According to AM05, PbCrO4 (P21/c) has a calculated min. direct gap of 1.94 eV. When PbCrO4 (P21/c) is measured, the band gap is 2.3 eV (monazite, monoclinic P21/n, optical absorption). According to r²SCAN, LiCrGe2O6 pyroxene has a formation energy of -2.05 eV per atom. According to AM05, cubic Co3O4 has a spin contribution to the Co magnetic moment of 2.00 Bohr magnetons. When it is measured, the ordered moment is 3.02 μB (normal spinel, for Co). At the r²SCAN level, tetragonal Pt2Si shows an atomization energy per atom of 6.11 eV per atom. According to GGA-PBEsol, skutterudite EuOs4Sb12 has a longitudinal wave velocity v_l of 4.24 km/s, a shear-wave speed of 2.26 km/s and a Θ_D of 259 K. In the lab, it shows a Debye temperature of 304 K (filled skutterudite, single crystal, calorimetric, fitted together with an Einstein mode). According to HSE06+D3, orthorhombic Te2 W1 (No. 31) has a net magnetic moment μ of 0.00 Bohr magnetons per atom. According to GGA-PBE, rock-salt LiBr (No. 225) has a B_0 of 26 GPa. In experiments on it, the bulk modulus is 23.8 GPa. At the revTPSS level, alpha-Ti shows a B_0 of 121 GPa. When it is measured, the bulk modulus is 105.1 GPa (α (hcp)). According to r²SCAN0, orthorhombic Ba2YCu3O7 has a net magnetic moment μ of 0.00 Bohr magnetons per atom. At the vdW-DF2 level, diamond-cubic Ge (Fd-3m) shows a B_0 of 42 GPa. Experiment gives Ge (Fd-3m) a bulk modulus of 77.8 GPa (diamond, single crystal, from stiffness constants). According to PBEsol, harmonic, on the crystal relaxed again in that, inverse spinel NiFe2O4 (No. 74) (remark: without LO-TO splitting) has a maximum zone-center phonon frequency (no LO-TO splitting) of 622 cm^-1. Experimentally, NiFe2O4 (alloy, Fd-3m) has a highest zone-centre phonon of 705 cm⁻¹ (295 K, polarized Raman). According to PBE0, green phase BaYb2CuO5 has a spin contribution to the Yb magnetic moment of 0.99 Bohr magnetons and a spin contribution to the Cu magnetic moment of 0.71 Bohr magnetons. According to optB86b-vdW, marcasite FeTe2 has a net magnetic moment μ of 0.00 Bohr magnetons per atom. At the r²SCANh level, Ni2VGa (Fm-3m) shows a spin contribution to the Ni magnetic moment of 0.06 Bohr magnetons and a spin contribution to the V magnetic moment of 0.84 Bohr magnetons. At the PBE+U level, cubic Fe4 P12 Pr1 (No. 204) shows a B_0 of 140 GPa. At the HSE06+D3 level, FeAl2O4 spinel (remark: D3 may have made this false) shows a calculated min. direct gap of 3.72 eV. According to vdW-DF3-opt2, In2Te3 (Imm2) has a formation energy of -0.25 eV per atom. When In2Te3 (F-43m) is measured, the formation enthalpy is -47.4 kcal/mol, or -0.411 eV/atom (298 K, combustion calorimetry). According to B3LYP, monoclinic Cu2 O2 Pb1 (No. 15) has a calculated E_gap of 2.48 eV. In experiments on it, the band gap is 1.7 eV (powder, optical measurement). At the PBE+U level, Sc3CrO6 (R-3) (remark: without LO-TO splitting) shows a maximum zone-center phonon frequency (no LO-TO splitting) of 664 cm^-1. At the HSEsol level, H-phase Ti2AlC shows a net magnetic moment μ of 0.00 Bohr magnetons per atom. At the PET-OMat (a learned potential that was trained on PBE), at its own relaxed structure and not DFT's level, A15 Cr3Si shows a volume per atom of 11.5 Å³/atom. Experimentally, it has a volume of 11.81 Å³/atom (diffraction). At the OFR2 level, δ-Er2S3 (No. 11) shows a formation energy of -2.23 eV per atom. At the GGA-PBE level, rock-salt CaSe (Fm-3m) shows a volume per atom of 26.4 Å³/atom. At the DFT-LDA level, cubic Co1 Sb3 (No. 204) (remark: without LO-TO splitting) shows a maximum zone-center phonon frequency (no LO-TO splitting) of 281 cm^-1. In the lab, Co1 Sb3 (Im-3) shows a highest zone-centre phonon of 275 cm⁻¹ (skutterudite, infrared-active Fu mode, far-infrared reflection).